Task: estimate the DD-r²SCANH with spin-orbit coupling result for monoclinic Cd(SCN)₂ (C2/m, monoclinic).
Answer: computed bandgap 5.60 eV

Task: estimate the r²SCAN+rVV10 result for Na5VS4Cl2 (Amm2) (remark: without LO-TO splitting).
Answer: highest-frequency Γ mode without LO–TO splitting 485 1/cm

Q: What does r2SCAN give for trigonal Ca₈As (P3̄m1, trigonal)?
A: The V/N is 42.2 Å^3/atom.

Q: What does PBEsol give for tetragonal SrNi₂Ge₂ (I4/mmm, tetragonal) (wavelength: 532, thickness: 10)?
A: The C* is 5, the solar absorptance of a flat surface is 44 %, the daylight transmittance at a film thickness of 10 nm is 37 %, the width of the energy window where the principal components of Re ε differ in sign is 0.00 eV and the absolute reflectance anisotropy between polarizations at 532 nm is 0 points.

Q: What does r2SCAN give for orthorhombic Mg₃Pt₃SnSb₂ (Imm2, orthorhombic)?
A: The optical transmission window width above the lowest-energy plasmon is 0.00 eV, the width of the energy window where the principal components of Re ε differ in sign is 0.00 eV, the C* is 48, the CIE 1976 lightness (L*) is 76, the a* is 18 and the yellowness (b*) is 45.

Task: estimate the HSE06 result for rhombohedral Ca₂ScAsO₆ (R3̄, rhombohedral).
Answer: ion-clamped dielectric constant 3.74, lowest Γ-point optical vibrational wavenumber 68 1/cm, highest phonon frequency at Γ with the non-analytical term correction 821 1/cm and mean polar phonon frequency 135 1/cm

Q: What does PBEsol, at 300 K with vibrations give for cubic Ca₄Rh₆TlP₆ (Im3̄m, cubic)?
A: The vibrationally corrected PBEsol equilibrium volume at 300 K is 17.23 Å^3/atom.

Task: estimate the r2SCAN result for TlCrO3 (Pnma).
Answer: net magnetization 0.00 μ_B/atom

Task: estimate the r2SCAN result for orthorhombic PbSn₂GeS₄ (Pmc2₁, orthorhombic).
Answer: electron DOS mass 0.79 m₀, smallest principal value of the conduction-band effective mass tensor 0.34 m₀, maximum directional electron effective mass 0.60 m₀, CB to CB+1 separation ΔE at the CBM k-point 0.38 eV, hole DOS mass 0.74 m₀ and smallest principal effective mass of holes 0.52 m₀

Task: estimate the r²SCAN, from the optical spectrum result for cubic LiMgPt (F4̄3m, cubic).
Answer: ωp,intra 5.58 eV

Task: estimate the r2SCAN result for orthorhombic Co₃SiP₅ (Pmn2₁, orthorhombic) (spin polarization neglected).
Answer: formation energy from the elements -0.42 eV atom⁻¹

Q: What does anisotropic Eliashberg theory in PBEsol give for fluorite-type NbH₂?
A: The Tc (aniso. Eliashberg) is 0.6 K.

Q: What does r²SCAN+rVV10 with independent particles and r²SCAN+rVV10's gap, at long wavelengths give for tetragonal Ca₂Sn₃Te₅ (I4/mmm, tetragonal) (gap: own, wavelength: 589, thickness: 500)?
A: The zero-frequency IPA refractive index n(0) is 5.04 and the Δn(ω→0) in the IPA is 1.716.

Task: estimate the r2SCAN result for β-NaBH₄ (P4₂/nmc, tetragonal).
Answer: scattering efficiency S of the strongest band at Raman shifts from 1800 to 2800 cm⁻¹ 328.2 10⁻⁹ per cm and steradian

Task: estimate the r²SCAN+rVV10 result for tetragonal NaTa₃O₇ (I4̄m2, tetragonal).
Answer: formation energy from the elements -2.85 eV atom⁻¹

Task: estimate the r²SCAN with independent particles and r²SCAN's gap, at long wavelengths result for rhombohedral NaAsF6 (R-3) (gap: own, wavelength: 589, thickness: 500).
Answer: zero-frequency IPA refractive index n(0) 1.40 and Δn(ω→0) in the IPA 0.000

Q: What does r2SCAN give for rhombohedral Li₃C (R3̄m, rhombohedral)?
A: The formation energy from the elements is 0.09 eV atom⁻¹.

Q: What does isotropic Eliashberg theory in PBEsol give for hexagonal RaPdTl (P6̄2m, hexagonal)?
A: The superconducting critical temperature Tc from the isotropic Eliashberg equations is 1.2 K.

Task: estimate the a switching path (energies and Berry phases in r²SCAN) result for hexagonal WO₃ (P6₃, hexagonal).
Answer: intrinsic coercive field 4.5 MV/cm

Task: estimate the r²SCAN+rVV10 result for rhombohedral Be₂B₃ (R3̄m, rhombohedral).
Answer: net magnetization 0.00 μ_B/atom

Task: estimate the PBEsol result for cubic CaMgAg₂ (Fm3̄m, cubic).
Answer: V/N 21.0 Å^3/atom

Q: What does r2SCAN give for orthorhombic RhPtSn (Pnma, orthorhombic)?
A: The V/N is 16.5 Å^3/atom.

Q: What does r²SCAN+rVV10 with independent particles and HSE06's gap give for tetragonal BaS₃ (P4̄2₁m, tetragonal)?
A: The ε∞ (IPA) is 5.71, the variation of the optical absorption onset with polarisation is 0.69 eV, the photovoltaic efficiency limit for an absorber thickness of 500 nm is 9.6 % and the absorption coefficient at 589 nm is 0.00 per μm.

Q: What does HSE06 give for CsCl-type CsAu?
A: The computed bandgap is 1.28 eV.
When it is measured, the band gap is 2.5 eV.